DFT results

A (111)-oriented surface of cubic Fe (iron) in Fm-3m (slab thickness = 5.9 Å) was studied in GGA-PBEsol (remark: doubtful), where its surface energy γ equals 3.1 J m-2. As measured, Fe (phase not stated) has a mean surface energy of 2.1 J/m² (generally measured just below melting point).
The (110) surface of In2PAs in I-42d (4.3 Å film) was studied in GGA-PBEsol, where its ionisation energy equals 5.2 eV.
The point defect V$_{Fe}^{0}$ in hexagonal Fe$_{2}$O$_{9}$Se$_{3}$ in P6$_{3}$/m (28-atom supercell) was studied in HSE06 (remark: not the ground state), where its calculated energy of the lowest unoccupied state relative to the highest occupied state equals 1.189 eV, its net spin magnetization integrated over the cell equals 10 μ_B and its largest on-site spin moment equals 4.197 μ_B.
A sheet of BiSbTe3 was studied in GGA-PBEsol, where its electron affinity equals 4.5 eV.
Within WC, rutile vanadium dioxide in P4$_{2}$/mnm is found to have a volume per atom of 10 Å³/atom. When VO2 (P42/mnm) is measured, the volume is 9.77 Å³/atom (diffraction).
a rhombohedral Hg$_{2}$STe(11-20) slab in R3m (slab thickness = 4.3 Å) was studied in PBE+D3, where its ionisation energy equals 5.1 eV.
Within HSE06@PBE, a thin (001)-oriented layer of MgS (magnesium sulfide) (t ≈ 10 Å, outermost Mg atoms replaced with Zn) is found to have a calculated lowest direct bandgap of 2.568 eV.
The point defect Li$_{Mn}^{0}$ in tetragonal LiMnNbO$_{4}$ in P4$_{3}$22 (28-atom supercell) was studied in r²SCAN, where its calculated widest DOS gap near the Fermi level E$_{F}$ equals 1.422 eV and its calculated energy of the lowest unoccupied state relative to the highest occupied state equals 0.074 eV.
Within PBE+D3(BJ), rhombohedral In$_{2}$SSe in R3m is found to have a hole effective mass (harmonic mean over directions) of 0.173 mₑ.
Within r2SCAN+D3(BJ), a freestanding sheet of alpha-titanium trichloride (1-layer-thick film) is found to have an ionisation energy of 5.7 eV.
Within GGA-PBE, a (111)-oriented surface of W (tungsten) (slab thickness = 7.3 Å) is found to have an electronic DOS in a window of about ±0.2 eV centered on the Fermi energy of 0.869 states/eV per atom.
a hexagonal In$_{2}$Sr(10-10) slab in P6$_{3}$/mmc (slab thickness = 8.7 Å) was studied in GGA-PBEsol, where its mean nearest-neighbour (NN) spacing equals 3.177 Å, its film thickness measured between the outermost atomic centers equals 7.571 Å and its minimum nearest-neighbour distance equals 3.018 Å.
Within r2SCAN+D3(BJ), a rock salt cesium chloride(001) slab (slab thickness = 6.9 Å) is found to have a calculated lowest direct bandgap of 5.463 eV. When bulk CsCl (Pm-3m) is measured, the band gap is 8.3 eV.
hexagonal AuMgY in P-62m was studied in AM05, where its electronic DOS in a window of about ±0.4 eV centered on the Fermi energy equals 0.815 states/eV per atom.
The point defect V$_{Zr}^{0}$ in trigonal Fe$_{4}$Sb$_{2}$Zr$_{3}$ in P31m (27-atom simulation cell, with respect to the elemental phases) was studied in SevenNet-0 (machine-learned potential), where its energy of formation equals 2.1 eV.
trigonal CGe$_{7}$ in P3m1 was studied in r²SCAN, where its electronic DOS in a window of about ±0.4 eV centered on the Fermi energy equals 0.104 states/eV per atom.